rigid-ion Morse (force field) run on CaNiO2 (R-3m) (remark: doubtful: it relaxed to a cell whose proportions differ from the given one's by over 8%) finished: volume = 11.3 Å³ per atom
GGA-PBEsol run on strontium (P6_3/mmc) finished: volume = 52.1 Å³ per atom; vs lab value: Sr (Fm-3m): volume 56.32 Å³/atom (diffraction)
r²SCAN run on PZT 50/50 (I4/m) finished: volume = 13.1 Å³ per atom
GGA-PBEsol run on InNb4C3 (P6_3/mmc), +0.8% [0001] uniaxial strain finished: volume = 13.3 Å³ per atom
GGA-PBEsol run on cubic strontium fluoride (Fm-3m), (001) in-plane biaxial strain of -2.25% finished: volume = 15.5 Å³ per atom; vs lab value: unstrained SrF2 (Fm-3m): volume 16.26 Å³/atom (diffraction)
GGA-PBEsol run on Al8BGe5 (R-3m) finished: volume = 20.2 Å³ per atom
GGA-PBE run on RuCo2NiSi4 (R-3m), -3.6% uniaxial strain along [11-20] finished: volume = 11.3 Å³ per atom
SevenNet-l3i5 (machine-learned potential) run on InGaAl4N6 (Cm), -1.5% uniaxial strain along [010] finished: volume = 11.5 Å³ per atom
GFN1-xTB (tight binding) run on TiMoS4 (P-6m2), +1.5% uniaxial strain along [1-100] (remark: doubtful: it relaxed to a cell whose proportions differ from the given one's by over 8%) finished: volume = 17.7 Å³ per atom
optB88-vdW run on O3-NaTiS2 (R-3m) finished: volume = 18.3 Å³ per atom; vs lab value: volume 17.87 Å³/atom (diffraction)
PET-OMAD-S (machine-learned potential) run on cubic Laves phase yttrium dialuminide, (001) in-plane biaxial strain of +1% finished: volume = 20.1 Å³ per atom
GGA-PBEsol run on Ge3SiO8 (R-3), (0001) in-plane biaxial strain of +2.4% finished: volume = 8.7 Å³ per atom
MACE-MPA-0 (machine-learned potential) run on Zn13Sr (Fm-3c), (001) in-plane biaxial strain of -3% finished: volume = 15.9 Å³ per atom; vs lab value: unstrained Zn13Sr (Fm-3c): volume 16.37 Å³/atom (diffraction)
GGA-PBEsol run on Si5C3Ge2 (I-4m2), +3.6% [001] uniaxial strain finished: volume = 13.9 Å³ per atom
SevenNet-0 (machine-learned potential) run on CoAl (R-3m) finished: volume = 12.8 Å³ per atom
MACE-MPA-0 (machine-learned potential) run on TaTi4C5 (I4/mmm) finished: volume = 10.4 Å³ per atom
GGA-PBEsol run on CuInO (Cmme) (remark: doubtful) finished: volume = 17.0 Å³ per atom
GGA-PBE run on HfZr3O8 (Pm) finished: volume = 21.4 Å³ per atom
GGA-PBEsol run on Ni3Pt3Fe2 (P4mm), (001) in-plane biaxial strain of -1.5% finished: volume = 12.4 Å³ per atom
GGA-PBEsol run on Al4CuNi2Co (Pmmm) finished: volume = 11.9 Å³ per atom
GFN1-xTB (tight binding) run on NbTi4N5 (C2/m), -2% [100] uniaxial strain finished: volume = 8.5 Å³ per atom
LDA run on NaCl-type zinc telluride finished: volume = 22.3 Å³ per atom; vs lab value: ZnTe (F-43m): volume 28.08 Å³/atom (diffraction)
PET-MAD-S 1.6 (machine-learned potential) run on Sc3LiNa2S6 (P2/m), pressurized to 10 GPa finished: volume = 16.5 Å³ per atom
PET-OMat-S (machine-learned potential) run on sodium germanate (Cmc2_1), (001) in-plane biaxial strain of +1.5% finished: volume = 14.7 Å³ per atom; vs lab value: unstrained Na2GeO3 (Cmc21): volume 13.78 Å³/atom (diffraction)